DFT results

Compound, Symmetry, Case, Method, Remark, Result, observed
ErAs, Fm-3m, "(110) surface, 4.0 Å film", CHGNet 0.3.0 (machine-learned potential), not the ground state, surface energy 0.8 J/m², -
BiSbTe₃, "R3m, #160", -, LDA, -, volume 31 Å³ per atom, -
CuInSn₂P₄, "I-4, #82", "neutral vacancy on the Sn sublattice (V_{Sn}) (site 1 of 2), relative to the pure elements, supercell of 32 atoms", PET-OMat-S+D3(BJ) (machine-learned potential), -, defect formation energy 3.6 eV, -
Co₂Ni₃Si₁₀, "Immm, #71", -, PET-OMat-S (machine-learned potential), -, volume 13 Å³ per atom, -
Bi₄Se₄I₃Br, "Pm, #6", -, MS2, -, energy of formation -0.5 eV per atom, -
(100) SiGe surface, "Iba2, #45", "6.8 Å slab, dangling bonds saturated with H", LDA, doubtful: it includes the strain energy of another functional's geometry, surface energy relative to the bulk and H2 molecules 0.138 J/m², -
HfZrTiSe6, P312, "sheet, 2 layers", LDA, doubtful, density of states within about 0.2 eV of the Fermi level 0.143 states/eV per atom, -
(010) InGa₃As₃Sb surface, "Cm, #8", film thickness 10.4 Å, MACE-MPA-0 (machine-learned potential), -, surface energy 0.5 J/m², -
Hf3TiN4, P-1, "Mo substituting for Hf (site 2 of 2), under +1.5% of biaxial strain in the (010) plane ({110} on the underlying cubic axes), 1 in 12", PBE, -, lattice constant a 3.131 Å; lattice constant b 5.553 Å; lattice constant c 5.588 Å; mean distance from the doped site to its 6 nearest neighbours 2.289 Å; change in volume per atom -0.420 %, -
(100) Si₅C₂Ge₃ surface, "Imm2, #44", film thickness 3.5 Å, PBEsol, -, ionization potential 5.1 eV, -
Fe2Si, P-3m1, "(10-10) surface, 6.8 Å film", PBE, -, density of states within about 0.2 eV of the Fermi level 0.804 states/eV per atom; spin polarisation near the Fermi level -21.09 %; largest spin moment on one atom 2.337 μB, -
GeSi₂N₄, "Pm, #6", "neutral vacancy on the Si sublattice (V_{Si}) (site 2 of 4), 42-atom supercell", PBEsol, "doubtful: the moment doesn't fit the electron count, so bands are partly filled on this k-mesh", theoretical widest gap near the Fermi level 2.950 eV; theoretical gap between filled and empty levels 0.000 eV, -
(010) WTa₂ surface, "Fmmm, #69", film thickness 9.2 Å, EAM (force field), -, surface energy 2.2 J/m², -
Ga2BSb3, Cc, -, PET-MAD-S 1.6 (machine-learned potential), -, energy of formation 0.0 eV per atom, -
Mg₃CdHg₂Zn₂Te₈, "C2, #5", -, PBE, -, density 5.318 g/cm³; mean distance to the nearest neighbour 2.746 Å; lattice constant a 9.150 Å; lattice constant b 12.96 Å; lattice constant c 9.153 Å; β of the conventional cell 90.00 °, -
TaW₂, "Fmmm, #69", -, PBEsol, -, lattice constant a 3.181 Å; lattice constant b 4.528 Å; lattice constant c 13.49 Å; density 18.75 g/cm³; mean distance to the nearest neighbour 2.726 Å; shortest distance between two atoms 2.705 Å, -
(110) LaIrP surface, "I4₁md, #109", film thickness 4.4 Å, optB88-vdW, -, density of states within about 0.2 eV of the Fermi level 0.580 states/eV per atom, -
CuAu-type NaBi, -, "substitutional Cd on the Bi site (Cd_{Bi}), 1 out of 16", PBE+D3(BJ), -, density of states within about 0.4 eV of the Fermi level 0.379 states/eV per atom, -
D03 Fe3Co, Fm-3m, -, PBE, -, largest spin moment on one atom 2.641 μB, -
Hf₃ZrSe₈, "C2/m, #12", "isolated sheet, 2-layer", rev-vdW-DF2, -, ionization potential 5.7 eV, -
(110) SnGeO₄ surface, "I4₁md, #109", film thickness 9.2 Å, PBE, doubtful: it includes the strain energy of another functional's geometry, surface energy 0.8 J/m², -
NiAs-type SnCu, "P6₃/mmc, #194", -, MACE-MPA-0 (machine-learned potential), -, volume 19 Å³ per atom, volume 19.33 Å³/atom (diffraction)
Ga₄TeSe₃, "P3m1, #156", "neutral vacancy on the Ga sublattice (V_{Ga}) (site 4 of 4), relative to the pure elements, supercell of 32 atoms", LDA, doubtful: it includes the strain energy of another functional's geometry, defect formation energy 2.4 eV, -
Hf4ZrSe10, C2/m, -, LAK, -, hole mass (harmonic mean over directions) 0.557 m_e, -
W₂Mo₅, "C2/m, #12", -, PBEsol, -, volume 15 Å³ per atom, -
Zr2N, P42/mnm, "Se substituting for N, 1 in 8", MACE-MPA-0 (machine-learned potential), -, substitution energy 3.1 eV, -
(110) Zr₄TaC₅ surface, "I4/mmm, #139", film thickness 4.6 Å, PBEsol, -, surface energy 1.9 J/m², -
W3MoSi8, Cmmm, "Ta substituting for W (site 1 of 2), 1 in 9", r²SCAN, -, density of states within about 0.4 eV of the Fermi level 0.168 states/eV per atom, -
alpha-SnO, P4/nmm, "sheet, 4 layers", PBE+D3(BJ), -, mean distance to the nearest neighbour 2.237 Å; height between the outermost atoms 16.68 Å; mean spacing of the layers 4.778 Å, -
wolframite indium tantalate, "P2/c, #13", -, PBE, -, energy of formation -2.4 eV per atom, -
(11-20) Ga₄AlP₄As surface, "R3m, #160", film thickness 3.9 Å, WC, -, ionization potential 5.5 eV, -
B2 FeRh, Pm-3m, "(110) surface, 6.4 Å film", optB88-vdW, doubtful: it includes the strain energy of another functional's geometry, surface energy 2.2 J/m², -